{"compound": "NbP", "space_group": "I41md", "system": "+1% biaxial strain in the (001) plane", "method": "MACE-MPA-0 (machine-learned potential)", "cell volume per atom [Å^3/atom]": 15.7}
{"compound": "Cu2CoSnSe4", "space_group": "Fmm2, no. 42", "system": "under 4.5 GPa pressure", "method": "PET-OMat-S (machine-learned potential)", "cell volume per atom [Å^3/atom]": 21.8, "experiment": "Cu2CoSnSe4 (I-42m) at ambient pressure: volume = 22.72 Å³/atom (diffraction)"}
{"compound": "AgScOS", "space_group": "P3m1, no. 156", "method": "MACE-MPA-0 (machine-learned potential)", "cell volume per atom [Å^3/atom]": 18.5}
{"compound": "MgZn5O6", "space_group": "Cm, no. 8", "system": "uniaxial strain ε = -1.2% along [100]", "method": "rigid-ion Morse (force field)", "cell volume per atom [Å^3/atom]": 11.7}
{"compound": "Ag3Cu3Sn2", "space_group": "Pm, no. 6", "system": "biaxially strained by +1.5% in the (001) plane", "method": "GGA-PBEsol", "cell volume per atom [Å^3/atom]": 16.1}
{"compound": "Ni3Al", "space_group": "Pmmn", "method": "EAM (force field)", "cell volume per atom [Å^3/atom]": 12.1}
{"compound": "NaFeAs", "space_group": "P4/nmm", "system": "-2.4% biaxial strain in the (001) plane", "method": "GGA-PBEsol", "cell volume per atom [Å^3/atom]": 16.7}
{"compound": "wurtzite InP", "space_group": "P6_3mc, no. 186", "method": "MACE-MPA-0 (machine-learned potential)", "cell volume per atom [Å^3/atom]": 26.7, "experiment": "InP (F-43m): volume = 25.03 Å³/atom (diffraction)"}